First-principles data

formula	space group	system	theory	remark	result	expt.
TiPdNiGa	F-43m	-	MACE-MPA-0 (machine-learned potential)	-	heat of formation -0.56 eV per atom	-
Pb2FeTaO6 (lead ferrotantalate)	P4/mmm	-	PBEsol+DMFT	not the ground state	largest screened d-shell local moment in the paramagnetic phase 4.656 Bohr magnetons; maximum short-time (τ = 0) d-shell moment 4.687 Bohr magnetons	-
CrNiCo4Al2	R-3m	-	SevenNet-0 (machine-learned potential)	-	Voigt–Reuss–Hill shear modulus 56.52 GPa; E_Hill 153.3 GPa; c11 289.1 GPa; c12 146.7 GPa; c13 96.68 GPa; c33 340.5 GPa	-
ordered Mg0.4Cd0.6Se0.2S0.2Te0.6	C2221	-	DFT (PBEsol)	-	directionally averaged hole effective mass (harmonic mean) 0.311 m_0	-
ordered PbMg2S0.5Se2.5	P3m1	-	DFT-LDA	doubtful: it includes the strain energy of another functional's geometry	heat of formation -0.95 eV per atom	-
Y2W	I4/mmm	-	SevenNet-0 (machine-learned potential)	-	volume per atom 26.9 A^3/atom	-
Sc2PdGa2	P4/mbm	-	BEEF-vdW	-	volume per atom 18.6 A^3/atom	-
ordered Fr4Zr0.5Ti0.5Te4	Amm2	-	r2SCAN meta-GGA	-	volume per atom 53.3 A^3/atom	-
K2UO4 (potassium monouranate)	I4/mmm	-	revTPSS	-	heat of formation -2.61 eV per atom	formation enthalpy -1921.3 kJ/mol (298 K)
HfSn2S2Se4	P3m1	-	r²SCAN+D3(BJ)	-	B0 34 GPa	-
La2PdNiSb2	P-6m2	-	PET-OMat-S (machine-learned potential)	-	volume per atom 24.8 A^3/atom	-
Sc6Zr3SO2	C2/m	under +6.75% shear between [001] and [010]	optB88-vdW	-	calculated VBM–CBM gap 0.00 eV	-
C2H6Zn	P21/c	at 1 GPa	HSE06+BSE	-	binding energy of the lowest Q = 0 exciton 1.164 eV; energy of the first bright exciton 4.590 eV; n_BSE(589 nm) 1.898	-
Pt4S	P-421c	at 2.5 GPa	r2SCAN meta-GGA	-	volume per atom 15.1 A^3/atom	-
MgCrF5	C2/c	AFM ↑↓↑↓	r²SCANh	-	maximum spin magnetic moment on a single atom 2.847 Bohr magnetons; total energy with respect to the solution started from parallel spins 0.698 meV per Cr atom	-
Cr3Mo3Si2	R-3	uniaxial [1-100] strain of +2%	r2SCAN meta-GGA	-	volume per atom 13.1 A^3/atom	-
Ta5Fe	Cmmm	collinear AFM, moments changing sign from one (010) plane to the next	DFT (PBEsol)	-	density of states N(E) averaged over approximately EF ± 0.4 eV 0.941 states/eV per atom; maximum spin magnetic moment on a single atom 0.359 Bohr magnetons; energy difference E − E(FM start) -5.29 meV per Fe atom	-
PtCoO2 delafossite	-	-	r2SCAN meta-GGA	-	volume per atom 10.3 A^3/atom	-
W2TiMoTe8	P3m1	uniaxial [1-100] strain of +1.6%	r²SCAN+rVV10	-	density of states N(E) averaged over approximately EF ± 0.4 eV 0.215 states/eV per atom; E_strained − E_unstrained 2.074 meV atom⁻¹; stress along the uniaxial loading direction (positive for tension) 1.669 GPa	-
Ca2Au2STeF2	P4mm	-	HSE06 hybrid DFT	-	calculated VBM–CBM gap 0.85 eV	-
Ti2Al3Pt3	R-3m	-	AM05	doubtful: the average over energy may be far from the value at the Fermi level itself, and can even change the other way	density of states N(E) averaged over approximately EF ± 0.4 eV 0.646 states/eV per atom	-
Rb2Ga2As2O	C2/m	-	LAK	-	volume per atom 25.3 A^3/atom	-
CdBe3S3Se	Amm2	-	PET-MAD-S 1.6 (machine-learned potential)	-	B0 77 GPa	-
C6H6N2O2Se	P-1	-	r²SCAN+D3(BJ)	-	volume per atom 10.6 A^3/atom	-
ilmenite zinc tin trioxide	-	uniaxial [0001] strain of +0.5%	DFT-LDA	-	calculated Eg^dir 1.437 eV	unstrained ZnSnO3 (R-3): optical gap 3.7 eV (at an unstated temperature, by optical absorption)
Ag2CdGeS3Te	Pc	-	DFT (PBEsol)	-	heat of formation -0.27 eV per atom	-
ZnGa2Se4 (zinc selenogallate)	Fd-3m	under uniaxial strain of -4.5% in the [110] direction, other dimensions fixed	PET-OMat-S (machine-learned potential)	-	E_strained − E_unstrained 16.78 meV atom⁻¹; stress along the uniaxial loading direction (positive for tension) -5.473 GPa	-
Pd3In7	Im-3m	+2.4% uniaxial strain along [001]	r2SCAN meta-GGA	-	calculated density 8.561 g cm⁻³; mean nearest-neighbour (NN) spacing 2.795 Å; minimum distance from Pd to its nearest neighbors 2.774 Å; maximum distance from Pd to its first-shell neighbors 2.969 Å; average lateral strain -0.620 %	-
Cs2ThI6	Fm-3m	-	DFT (PBEsol)	-	CBM effective mass 0.94 m_0	-
V3TeSe5	Cm	in the unit cell of Ta3TeSe5	rVV10	-	DOS spin polarization near EF 61.94 %; maximum spin magnetic moment on a single atom 1.450 Bohr magnetons	-
C16H12N2O8PtS4	P-1	-	r²SCAN+rVV10	doubtful	directionally averaged hole effective mass (harmonic mean) 8.892 m_0	-
NiAs-type MgTe	P63/mmc	+1% uniaxial strain along [11-20]	r2SCAN meta-GGA	-	calculated VBM–CBM gap 1.34 eV	unstrained MgTe (F-43m): band gap 3.6 eV